DFT results

PdZr3C [Cmcm] was studied in r2SCAN, where its shear modulus equals 68 GPa and its Young's modulus equals 178 GPa.
PbFCl-type barium chloride fluoride was studied in r2SCAN, where its volume equals 23.4 Å³/atom. Experiment gives it a volume of 23.25 Å³/atom (diffraction).
Within QSGW with the vertex, NaCl-type barium telluride is found to have a band gap by QSGW with the vertex of 3.12 eV and a least direct gap by QSGW with the vertex of 3.55 eV.
Within r2SCAN, SnMgLa2O6 [P21/c] is found to have an electronic permittivity by r2SCAN of 4.23.
Within r2SCAN, the (112) surface of Fe4GaAl3 [Pmmm] is found to have a surface energy of 1.54 J/m2.
the 2H delafossite AlAuO2(10-10) surface was studied in r2SCAN+rVV10, where its semilocal electron affinity equals 4.19 eV and its semilocal ionisation energy equals 5.17 eV.
Within rev-vdW-DF2, As2Te2Se [R-3m] is found to have a formation energy of -0.06 eV/atom.
the CaTe2O5(100) surface [P21/c] was studied in HSE06, as a correction to r2SCAN, where its electron affinity by HSE06 equals 2.89 eV and its ionisation energy by HSE06 equals 7.60 eV.
the Cu2SrGeS4(0001) surface [P3221] was studied in r2SCAN, where its surface energy equals 0.55 J/m2.
Within r2SCAN+U, with HSE06's ε∞, Cu3BaO4 [Cmmm] is found to have a highest vibration at Γ, with the longitudinal shift of 662 cm⁻¹.
The (210) surface of ZnTiN2 [Pna21] was studied in r2SCAN, where its surface energy equals 1.81 J/m2.
Within r2SCAN+rVV10, SrZnF4 [I41/a] is found to have a density of 4.49 g/cm³, an energy above competing phases of 22 meV/atom and a cohesive energy of 4.63 eV/atom.
InCdAg3 [P21/m] was studied in r2SCAN, where its formation energy equals -0.05 eV/atom.
Within HSE06, RuAl31O48 [R3] is found to have a calculated band gap of 2.62 eV.
Within r2SCAN, PdAsSe [P213] is found to have a volume of 19.3 Å³/atom. Experimentally, it has a volume of 18.87 Å³/atom (diffraction).
Sc2YN3 [C2/m] was studied in the study of doping limits (r2SCAN, against HSE06's band edges), where its p-type doping limit above the valence-band top equals 0.05 eV, its n-type doping limit below the conduction-band bottom equals -2.16 eV and its lower doping limit equals -2.16 eV.